Calculated properties

[PET-OMAD-S+D3(BJ) (machine-learned potential)] strontium chloride (No. 58): volume = 31 Å³/atom [observed: SrCl2 (Fm-3m): volume 28.30 Å³/atom (diffraction)]